- Y<sub>2</sub>CuGa (Fm-3m, No. 225): HISS electronic DOS in a window of about ±0.2 eV centered on the Fermi energy 0.452 states/eV per atom, mean magnitude of the group velocity on the Fermi surface 4.240 10⁵ m/s, isotropic shear modulus μ (Hill approximation) 45.74 GPa, Young's modulus E in the Hill approximation 113.1 GPa, elastic stiffness coefficient c<sub>11</sub> 123.9 GPa, elastic stiffness coefficient c<sub>12</sub> 45.57 GPa
- TaPt<sub>2</sub>Ag (P4/mmm, No. 123): rev-vdW-DF2 electronic DOS in a window of about ±0.2 eV centered on the Fermi energy 0.639 states/eV per atom, mean magnitude of the group velocity on the Fermi surface 4.077 10⁵ m/s
- ordered K<sub>1.5</sub>Rb<sub>0.5</sub>InSb (Pm, No. 6), on the lattice of K3RbAg2Sb2: HISS electronic DOS in a window of about ±0.2 eV centered on the Fermi energy 0.414 states/eV per atom
- ZrTiCu (P4/nmm, No. 129): DFT-LDA electronic DOS in a window of about ±0.2 eV centered on the Fermi energy 0.718 states/eV per atom
- Ti<sub>4</sub>NiPd (Cmmm, No. 65): r2SCAN meta-GGA electronic DOS in a window of about ±0.2 eV centered on the Fermi energy 0.634 states/eV per atom
- NbIrCo (P6<sub>3</sub>/mmc, No. 194), at 8 GPa: HSE06 hybrid DFT electronic DOS in a window of about ±0.2 eV centered on the Fermi energy 0.498 states/eV per atom
- Hf<sub>3</sub>NbN<sub>3</sub> (R3m, No. 160): HSEsol electronic DOS in a window of about ±0.2 eV centered on the Fermi energy 0.259 states/eV per atom
- Fe<sub>2</sub>Pd<sub>4</sub>CuPt (Cmmm, No. 65), at 4 GPa: DFT (PBEsol) electronic DOS in a window of about ±0.2 eV centered on the Fermi energy 0.682 states/eV per atom, spin polarization ratio near the Fermi energy -35.00 %, largest local spin magnetic moment μ<sub>spin</sub> 3.213 μ_B
- RhNiIn2 (Fm-3m): HSE12 electronic DOS in a window of about ±0.2 eV centered on the Fermi energy 0.406 states/eV per atom, mean magnitude of the group velocity on the Fermi surface 8.536 10⁵ m/s
- YPd (Cmcm, No. 63), +1.2% uniaxial strain along [010]: HSE06 hybrid DFT electronic DOS in a window of about ±0.2 eV centered on the Fermi energy 0.558 states/eV per atom, mean magnitude of the group velocity on the Fermi surface 5.502 10⁵ m/s, strain energy 0.711 meV/atom, uniaxial stress (tension positive) 0.885 GPa
- W<sub>3</sub>VC<sub>2</sub>N<sub>2</sub> (R-3m, No. 166), on the lattice of Ti3VC2N2: HSE06 hybrid DFT electronic DOS in a window of about ±0.2 eV centered on the Fermi energy 0.452 states/eV per atom
- L21 TiCo<sub>2</sub>Al: HSE06 hybrid DFT (remark: doubtful) electronic DOS in a window of about ±0.2 eV centered on the Fermi energy 0.207 states/eV per atom, spin polarization ratio near the Fermi energy 93.54 %, largest local spin magnetic moment μ<sub>spin</sub> 1.124 μ_B [lab value: ordered moment = 0.35 μB (for Co)]
- Co<sub>2</sub>In<sub>3</sub> (P-3m1, No. 164): HSE06 hybrid DFT electronic DOS in a window of about ±0.2 eV centered on the Fermi energy 0.296 states/eV per atom, spin polarization ratio near the Fermi energy 10.15 %, largest local spin magnetic moment μ<sub>spin</sub> 1.980 μ_B
- SrNb<sub>2</sub>Cu<sub>2</sub> (I4/mmm, No. 139): r2SCAN+SOC electronic DOS in a window of about ±0.2 eV centered on the Fermi energy 0.984 states/eV per atom
- SrCaPt2Ga2 (P-3m1): DFT (PBEsol) electronic DOS in a window of about ±0.2 eV centered on the Fermi energy 0.576 states/eV per atom, ħω_p (directional average) 5.319 eV, ħω_p,ab 6.278 eV, c-axis unscreened plasma energy 2.458 eV, product of resistivity and electron mean free path, averaged over directions 12.84 10⁻¹⁶ Ω m², bulk resistivity × MFP, basal plane 9.470 10⁻¹⁶ Ω m²
- Co<sub>3</sub>Ag<sub>2</sub>Cu<sub>3</sub> (P3m1, No. 156): r2SCAN meta-GGA electronic DOS in a window of about ±0.2 eV centered on the Fermi energy 0.485 states/eV per atom, spin polarization ratio near the Fermi energy -42.17 %, largest local spin magnetic moment μ<sub>spin</sub> 2.009 μ_B
- NbZr<sub>2</sub> (P6/mmm, No. 191): r2SCAN+SOC electronic DOS in a window of about ±0.2 eV centered on the Fermi energy 1.216 states/eV per atom
- Ta<sub>2</sub>CoRu<sub>5</sub> (I4/mmm, No. 139): r2SCAN meta-GGA electronic DOS in a window of about ±0.2 eV centered on the Fermi energy 1.047 states/eV per atom
- hexagonal close-packed ruthenium, +3% uniaxial strain along [0001], other dimensions held: N12 electronic DOS in a window of about ±0.2 eV centered on the Fermi energy 0.888 states/eV per atom, mean magnitude of the group velocity on the Fermi surface 6.076 10⁵ m/s, uniaxial stress (tension positive) 17.98 GPa
- TiNbRh<sub>4</sub>Al<sub>2</sub> (Pmm2, No. 25), on the lattice of TiNbCo4Al2: GAM (remark: doubtful: the average over energy may be far from the value at the Fermi level itself, and can even change the other way) electronic DOS in a window of about ±0.2 eV centered on the Fermi energy 0.637 states/eV per atom
- α-Sn (Fd-3m): HSE03 electronic DOS in a window of about ±0.2 eV centered on the Fermi energy 0.016 states/eV per atom
- V3S2Se4 (P-3m1), on the lattice of Sn3S2Se4: DFT-LDA electronic DOS in a window of about ±0.2 eV centered on the Fermi energy 1.215 states/eV per atom, spin polarization ratio near the Fermi energy 89.65 %, largest local spin magnetic moment μ<sub>spin</sub> 1.298 μ_B
- TiVPd2Si4 (P4/mmm): LDA (VWN) electronic DOS in a window of about ±0.2 eV centered on the Fermi energy 0.633 states/eV per atom
- LaLu<sub>2</sub>Zn (P4mm, No. 99), on the lattice of LaSc2Zn: r2SCAN meta-GGA electronic DOS in a window of about ±0.2 eV centered on the Fermi energy 0.965 states/eV per atom, mean magnitude of the group velocity on the Fermi surface 3.050 10⁵ m/s, ħω_p (directional average) 3.412 eV, ħω_p,ab 3.781 eV, c-axis unscreened plasma energy 2.518 eV, product of resistivity and electron mean free path, averaged over directions 16.74 10⁻¹⁶ Ω m²